First-principles data

Be4CdZn3S8 in P3m1 / DFT-PBEsol / compression modulus 82 GPa
rhombohedral In₃Al₂NP₄ in R3m, No. 160 / PET-OMAD-S (machine-learned potential) / mean atomic volume 21.2 Å³ per atom
Ru2GeSn in P4/mmm / r2SCAN+rVV10 / formation energy per atom -0.15 eV per atom
trigonal AlSi₂HS in P3m1, No. 156 / TASK / computed Eg 1.94 eV
monoclinic Sc₂InAl₂N₅ in C2/m, No. 12 / PET-OMAD-S (machine-learned potential) (remark: without LO-TO splitting) / ω_max(Γ) 696 cm^-1
orthorhombic TiNbRh₄Al₂ in Pmm2, No. 25 / DFT (LDA) (remark: doubtful: the average over energy may be far from the value at the Fermi level itself, and can even change the other way) / DOS within ~0.2 eV of EF 0.748 states/eV per atom
tetragonal Ba₂V₂Se₂OF₂ in I4/mmm, No. 139, uniaxially strained by +0.75% along [100] / DFT-HSE06 (remark: not the ground state) / computed Eg 1.66 eV
triclinic CsSiSe₃ in P1̄, No. 2 / r2SCAN-L / formation energy per atom -0.81 eV per atom
trigonal IrAl₃ in P3̄m1, No. 164 / DFT-PBEsol / DOS within ~0.2 eV of EF 0.412 states/eV per atom / free-carrier plasma energy averaged over all directions 6.349 eV / Drude ħω_p (ab-plane component) 6.386 eV / Drude ħω_p (c-axis component) 6.274 eV / bulk resistivity × MFP, directional mean 9.945 10⁻¹⁶ Ω m² / bulk resistivity × MFP, basal plane 9.824 10⁻¹⁶ Ω m²
trigonal BaSrCu₂Ga₂ in P3̄m1, No. 164, lattice parameters set to BaSrPd₂Ga₂ values / DFT-r2SCAN (remark: doubtful) / Drude ħω_p (c-axis component) 3.363 eV
tetragonal Y₆Pb₃O₂ in I4/mmm, No. 139 / DFT-r2SCAN / mean atomic volume 24.8 Å³ per atom
In3Al2N4Sb in Imm2 / DFT-r2SCAN / formation energy per atom -0.36 eV per atom
hexagonal NiAl in P6₃/mmc, No. 194 / MS2 / mean atomic volume 13.7 Å³ per atom; vs measured: NiAl (Pm-3m): volume = 11.96 Å³/atom (diffraction)
θ-Al₂Cu / DFT-r2SCAN / mean atomic volume 14.4 Å³ per atom; vs measured: volume = 14.96 Å³/atom (diffraction)
monoclinic Sb₃AlNAs₃ in Cm, No. 8, lattice parameters set to In₃AlNAs₃ values / DFT-PBEsol / average nearest-neighbor distance 2.385 Å / average distance from the Sb site to its first coordination shell 2.639 Å
trirutile MgBi₂O₆, uniaxially strained by +3% along [001] / DFT-r2SCAN (remark: without LO-TO splitting) / ω_max(Γ) 661 cm^-1